First-principles data

crystal  symmetry  case  functional  remark  magnetic moment per atom [μB per atom]  experiment
In3CoBa  Pm-3m  lattice fixed to that of BaRuIn3  PBEsol+SOC  doubtful  0.00  -
tetragonal Heusler Rh2FeSb  -  -  HSE12s  -  0.93  Rh2FeSb (phase not stated): saturation moment per atom 0.7 μB (77 K, in 7 kOe)
L10 MnPd  P4/mmm  -2.25% uniaxial strain along [110]  HSE12s  -  0.00  -
Pt5Er  P6/mmm  -  WC  -  0.44  -
PtErP  F-43m  -  HSE12  -  1.00  -
NiCo3  Pm-3m  4.5 GPa  DFT (PBEsol)  -  1.38  -
Al6Ag2Fe3Mn  I4mm  -  DFT (PBEsol)  -  0.25  -
VScO3  R3c  -  PBEsol+U  -  0.40  -
GaCoMn2  F-43m  +3.6% equibiaxial strain in (001)  AM05  -  1.74  GaCoMn2 (F-43m): net moment 0.512 μB/atom (at 2 K, by magnetometry, on a single crystal)
V3Ba2O9  P21  +0.75% [001] uniaxial strain  r2SCAN meta-GGA  -  0.07  -
NiSiO3  R3c  -  HSE06 hybrid DFT  -  0.40  -
antiperovskite Mn4N  -  +0.5% [001] uniaxial strain  r2SCAN+rVV10  -  2.81  unstrained Mn4N (Pm-3m): saturation moment per atom 0.2 μB (0 K)
HgNiPt4  P4/mmm  -  GAM  doubtful  0.29  -
Pd2ZrCeSb2  C2/m  +3% [11-20] uniaxial strain  PBEsol+SOC  -  0.00  -
Mn4Fe  I4/m  8 GPa  HSE06 hybrid DFT  -  0.00  -
Ni3Co  R-3m  +1.6% equibiaxial strain in (0001)  MS-PBEl  -  0.96  unstrained Co0.25Ni0.75 (alloy, fcc, Fm-3m): saturation moment per atom 0.876 μB (298 K)
IrRuCo2Sc2  C2/m  -  DFT (PBEsol)  -  0.12  -
TiW4C5  P-6m2  -  r2SCAN-L  -  0.06  -
MoN2F4  P-1  under uniaxial strain of +1.6% in the [100] direction, other dimensions fixed  LDA+SOC  -  0.28  -
L12-ordered Pt3Co  -  -  r2SCAN+rVV10  -  0.75  saturation moment per atom 0.7 μB
Mn3PdB2  Fmm2  -  DFT (PBEsol)  -  0.70  -
Cs4IrO4  C2/m  -  HSE06 hybrid DFT  -  0.33  -
NbWMoO9  P3m1  -  r2SCAN-L  -  0.00  -
Al2CuMn  P4/mmm  -  LDA+SOC  -  0.50  -